Computed values

PET-OMat-S (machine-learned potential) predicts that Rh4PbAs [R-3m] has a bulk modulus B_0 of 150 GPa.
PET-MAD-S 1.6 (machine-learned potential) predicts that Ca3ZnF8 [Cmmm] has a volume per atom of 13 Å^3/atom.
DFT (PBE) predicts that alpha-GeTe [R3m] (at 2 GPa) has a volume per atom of 26 Å^3/atom. In the lab, GeTe (Fm-3m) at ambient pressure shows a volume of 27.16 Å³/atom (diffraction).
DFT (PBEsol) predicts that Ba2ZrPbO6 [P4/mmm] has a volume per atom of 15 Å^3/atom.
r²SCANh predicts that Pb2HfTiO6 [Pmm2] (remark: doubtful: the step to a band edge, which was taken from another method's bands, may not hold here) has a calculated bandgap energy of 3.5 eV.
DFT (PBEsol) gives Al2Cu [P-3m1] (+2.4% (0001) biaxial strain, out-of-plane dimension fixed) a density of states within about 0.2 eV of the Fermi energy of 0.247 states/eV per atom and a mean Fermi velocity ⟨v_F⟩ of 10.04 10⁵ m/s.
DFT-LDA gives ScGa3C [Pm-3m] a volume per atom of 16 Å^3/atom.
MACE-MPA-0 (machine-learned potential) predicts that Sr2RuTiO6 [P4/mmm] ((001)-plane biaxial strain: +0.8%) has a volume per atom of 13 Å^3/atom.
HSE03 predicts that LiCuB2C2 [P-3m1] has a calculated bandgap energy of 1.3 eV.
WC gives BiGaO3 [R3c] a harmonic mean of the directional hole effective masses of 1.498 m₀.
PBE+D3(BJ) gives HfTiSn3S5Se5 [P3m1] (-0.75% biaxial strain in the (0001) plane) a (0001) out-of-plane strain of 0.507 %.
DFT (PBE) predicts that LiAsF6 [R-3] (remark: without LO-TO splitting) has a highest-frequency Γ mode without LO–TO splitting of 642 cm-1. Experiment gives it a highest zone-centre phonon of 712 cm⁻¹ (powder, infrared absorption).
DFT (r2SCAN) gives ScBiAl2O6 [P4/mmm] (remark: doubtful) a harmonic mean of the directional hole effective masses of 0.970 m₀.
GFN1-xTB (tight binding) predicts that a 2D slab of carbon (in-plane uniaxial ε = -1%, ⊥ shortest lattice translation) has an E_strain of 2.863 meV/atom and an in-plane uniaxial stress (+ tensile, − compressive) of -3.522 N/m.
AM05 gives wurtzite CuI [P63mc] (+3% uniaxial strain along [0001], other dimensions held) (remark: doubtful) a uniaxial stress (+ tensile, − compressive) of 2.260 GPa.
PET-OMat-S+D3(BJ) (machine-learned potential) predicts that ordered Cd0.5Zn0.5O [P3m1] (under an applied pressure of 20 GPa) has a lowest zone-centre optic mode frequency (negative when imaginary) of -39.71 cm-1.